First-principles data

According to HSEsol, CdAg2GeSe3Te in Cm has a computed widest band gap in the vicinity of the Fermi level of 0.700 eV and a computed HOMO-LUMO gap of 0.700 eV.
According to r²SCAN+D3(BJ)-ATM, Ge_{P} (site 1 of 2) in Ga4P2AsSb in P222_1 (1 in every 8 substituted) (remark: doubtful) has a computed widest band gap in the vicinity of the Fermi level of 0.534 eV.
At the HSE06 level, YCaSe2F in P4/nmm shows a computed widest band gap in the vicinity of the Fermi level of 0.484 eV and a computed HOMO-LUMO gap of 0.484 eV.
At the HISS level, a sheet of MnPt3O8 shows a computed widest band gap in the vicinity of the Fermi level of 3.564 eV, a computed HOMO-LUMO gap of 3.564 eV and a max. atomic spin moment m_s of 2.895 μB.
According to DD-RSH-CAM, P_{Se} in lanthanum(III) selenide in R-3c (doped with 16.7% phosphorus) (remark: doubtful) has a computed widest band gap in the vicinity of the Fermi level of 1.409 eV. When undoped La2Se3 (I-43d) is measured, the band gap is 2.3 eV.
According to r2SCAN, neutral V_{As} (site 2 of 5) in Ga7PAs5Sb in Cm (calculated in a cell of 42 atoms) has a computed widest band gap in the vicinity of the Fermi level of 0.285 eV and a computed HOMO-LUMO gap of 0.000 eV.
According to DD-r²SCANH, fergusonite lutetium tantalate in C2/c has a computed widest band gap in the vicinity of the Fermi level of 6.650 eV and a computed HOMO-LUMO gap of 6.650 eV.
At the WC level, scheelite-type yttrium orthovanadate shows a computed widest band gap in the vicinity of the Fermi level of 2.633 eV and a computed HOMO-LUMO gap of 2.633 eV. Experiment gives YVO4 (I41/amd) an optical gap of 4.0 eV (approximate absorption edge).
According to PBEsol+D3(BJ), a neutral Ga-on-Al antisite (site 3 of 4) in GaAl7N8 in Fmm2 (64-atom cell) has a computed widest band gap in the vicinity of the Fermi level of 2.937 eV and a computed HOMO-LUMO gap of 2.937 eV.
At the HSE06 level, CaRuO4 in I41 (remark: doubtful) shows a computed widest band gap in the vicinity of the Fermi level of 2.045 eV.
According to DD-RSH-CAM, nickel oxide in R-3m has a computed widest band gap in the vicinity of the Fermi level of 4.721 eV, a computed HOMO-LUMO gap of 4.721 eV and a max. atomic spin moment m_s of 1.802 μB. In experiments on NiO (R-3m), the band gap is 3.86 eV (powder, diffuse reflectance) and the ordered moment is 1.94 μB (for Ni, 2 K, neutron powder diffraction).
At the HSE06 level, Si_{C} (site 1 of 2) in ZnSrC2N4 in P2_1/m (1 in every 8 substituted) (remark: doubtful: the cell isn't fully relaxed) shows a computed widest band gap in the vicinity of the Fermi level of 3.057 eV and a computed HOMO-LUMO gap of 3.057 eV.